First-principles data

Li2RuO3 (space group C2/m) (C2 order with 50% unlike pairs) was studied in r²SCAN, where its volume equals 8 Å³ per atom.

Zr2S3 (space group C2/m) (uniaxial [100] strain of -1.5%) was studied in GGA-PBEsol, where its volume equals 20 Å³ per atom.

Au12Zn3Cu (space group Im-3m) was studied in GGA-PBEsol, where its volume equals 16 Å³ per atom.

When unstrained NbIr (P4/mmm) is measured, the volume is 15.68 Å³/atom (diffraction). Within DFT-LDA, CuAu-type NbIr (uniaxial [001] strain of +1%) is found to have a volume of 15 Å³ per atom.

Within SOGGA, BaAu2P2 (space group I4/mmm) is found to have a volume of 20 Å³ per atom.

Within PET-MAD-S 1.6 (machine-learned potential), orthorhombic SrCuO2 (at 15 gigapascals) is found to have a volume of 12 Å³ per atom.

In the lab, IrSn (P63/mmc) at ambient pressure shows a volume of 19.05 Å³/atom (diffraction). NiAs-type IrSn (space group P6_3/mmc) (at 3 gigapascals) was studied in r²SCAN, where its volume equals 19 Å³ per atom.

ordered Sc0.6Ga0.4N (space group I-4m2) (-2.4% equibiaxial strain in (001)) was studied in r²SCAN, where its volume equals 13 Å³ per atom.